Within PBEsol, CsHF in #12 (uniaxial strain ∥ [100]: +1.5%, transverse dimensions constant) is found to have a frequency of the lowest Γ-point optical mode (negative values denote imaginary frequencies) of 35.47 cm^-1, an average high-frequency dielectric constant of 2.175 and a static refractive index n(0) averaged over directions of 1.475.
Ni2AuIn in P4/mmm was studied in optB88-vdW, where its average volume per atom equals 14.8 Å³ per atom.
Within PBEsol, LaSc2NO2 in P-3m1 is found to have an electronic DOS in a window of about ±0.2 eV centered on the Fermi energy of 0.225 states/eV per atom, a Voigt–Reuss–Hill shear modulus of 120.9 GPa, a Hill-averaged Young's modulus of 295.3 GPa, an elastic constant C11 of 334.3 GPa, an elastic constant C12 of 88.17 GPa and an elastic constant C13 of 108.5 GPa.
ordered Mg0.2Zn0.8S in #119 was studied in PET-MAD-S 1.6 (machine-learned potential) (remark: without LO-TO splitting), where its highest-frequency Γ mode without LO–TO splitting equals 405 cm^-1.
Within RPA@r²SCAN, CaP (calcium phosphide) in #187 is found to have a formation enthalpy of -1.16 eV atom⁻¹.
Within PBEsol, Cd4BeS2Se3 in #160 (remark: doubtful) is found to have an average high-frequency dielectric constant of 7.135 and a static refractive index n(0) averaged over directions of 2.671.
Within PET-OMat-S (machine-learned potential), VP4 in C2/c is found to have an average volume per atom of 15.8 Å³ per atom.
CsKTiF6 (cesium potassium titanium fluoride) in #149 was studied in PET-MAD-S 1.6 (machine-learned potential), where its formation enthalpy equals -3.52 eV atom⁻¹.
the Sr-Sc-Al compound SrScAl2 in #38 was studied in HSE06, where its speed of sound (shear waves, polycrystal) equals 3.262 km s⁻¹ and its θD^el equals 364.2 K.
HfSn2Se6 in R-3 (at 2 GPa) was studied in rVV10, where its electronic DOS in a window of about ±0.2 eV centered on the Fermi energy equals 0.314 states/eV per atom.
Within HSE06, ordered AlAs0.5Sb0.5 in #115 ((001) in-plane biaxial strain of -1.2%) is found to have a theoretical minimum direct energy gap of 1.359 eV, a total energy per atom referenced to zero strain of 2.280 meV per atom and an average in-plane normal stress (+ tensile, − compressive) of -1.285 GPa.
Within PBEsol, LaAlIn2O6 (lanthanum aluminum indium oxide) in #148 is found to have a static εr of 14.2.
the Ba-Au compound Ba2Au in #164 was studied in MS0, where its electronic DOS in a window of about ±0.4 eV centered on the Fermi energy equals 0.817 states/eV per atom.
the Y-Ag-Al compound Y3Ag2Al in #123 was studied in PBEsol, where its electronic DOS in a window of about ±0.2 eV centered on the Fermi energy equals 0.627 states/eV per atom, its Voigt–Reuss–Hill shear modulus equals 32.46 GPa, its Hill-averaged Young's modulus equals 84.78 GPa, its elastic constant C11 equals 99.33 GPa, its elastic constant C12 equals 57.02 GPa and its elastic constant C13 equals 60.46 GPa.
Within LDA+U, LaKPo2 in #194 is found to have a theoretical energy gap of 1.30 eV.
Li4CdN2 (lithium cadmium nitride) in #166 was studied in LDA, where its average volume per atom equals 10.5 Å³ per atom.
TlAlPAs in Cm was studied in PBEsol, where its θD^el equals 269.9 K.
Within r²SCAN, BeMgGe2P4 in #82 ((110) in-plane biaxial strain of +1%) is found to have a frequency of the lowest Γ-point optical mode (negative values denote imaginary frequencies) of 126.0 cm^-1.
β′-MoO3 in #14 (applied [010]–[001] shear of +6.75%) was studied in HSE06, where its theoretical energy gap equals 2.90 eV. When unstrained MoO3 (orthorhombic alpha-MoO3, Pnma) is measured, the band gap is 3.2 eV.
the Mg-Li compound Mg5Li in #189 was studied in PBEsol, where its ρ(300 K) equals 6.2 μΩ-cm.
ordered GdNiGe0.5Si0.5 in #187 was studied in mBEEF, where its electronic DOS in a window of about ±0.2 eV centered on the Fermi energy equals 0.782 states/eV per atom, its spin polarization around the Fermi energy equals -26.02 % and its maximum local spin moment equals 6.931 μ_B.
WMoInKO8 in #156 was studied in r²SCAN, where its average volume per atom equals 17.8 Å³ per atom.
Li5InF8 in I-4m2 was studied in r²SCAN, where its electron band mass equals 0.79 m_e.
Within GW (G0W0 from PBEsol), 2H-MoTe2 (applied [1-100]–[0001] shear of +3%) is found to have a theoretical minimum direct energy gap of 1.274 eV. As measured, unstrained MoTe2 (P63/mmc) has a smallest direct gap of 1.03 eV (room-temperature photoluminescence).